DFT results

SmH2 in Fm-3m, (111) surface, 9.4 Å film by r²SCAN → magnetic moment 1.99 μB/atom
Mn6Co5Ni(001) in Immm, 12.0 Å thick film by r²SCAN → magnetic moment 2.40 μB/atom
MnSnSe4 in C2/m by HSE06 → magnetic moment 0.50 μB/atom
Ni5Ge(100) in C2/m, 7.4 Å thick film by HISS (remark: doubtful: the run may have ended in a false, metastable or unconverged electronic or spin state) → magnetic moment 0.65 μB/atom
Mo4ReS9Te in Cm by rVV10 → magnetic moment 0.03 μB/atom
Zr2VC(11-20) in P6_3/mmc, 8.0 Å thick film by r²SCAN (remark: doubtful: the cells may differ in a second way, such as a distortion that only some of them made, so their differences needn't come from the stated change) → magnetic moment 0.49 μB/atom
ordered NpAs0.25P0.75 in Im-3m by LDA+SOC → magnetic moment 1.60 μB/atom
UNI in P4/nmm by HSE06+D3(BJ) → magnetic moment 0.67 μB/atom
GdGa2(11-20) in P6/mmm, 6.3 Å thick film by r²SCAN → magnetic moment 2.53 μB/atom
Fe2CoPt3 in Cmmm, (010) surface, 11.4 Å film by r²SCAN → magnetic moment 1.64 μB/atom
CrPO5 in P4/n by r²SCAN+rVV10 → magnetic moment 0.14 μB/atom
Heusler TiCo2Sn(110), 8.5 Å thick film by PBEsol → magnetic moment 0.16 μB/atom
CoNi(11-20) in P-6m2, 6.1 Å thick film by LDA → magnetic moment 1.22 μB/atom
triiron tetrasulfide (Fe3S4) in C2/m by PBEsol (remark: doubtful: it relaxed to a cell whose proportions differ from the given one's by over 8%) → magnetic moment 0.11 μB/atom; vs expt.: Fe3S4 (Fd-3m): saturation moment per atom = 0.5343 μB (powder, 5 K, magnetometry)
VPtS4 in C2/m, sheet, 2 layers by r²SCAN+rVV10 → magnetic moment 0.17 μB/atom
Fe5Co3Pd2 in P4/mmm by HSE06 → magnetic moment 2.21 μB/atom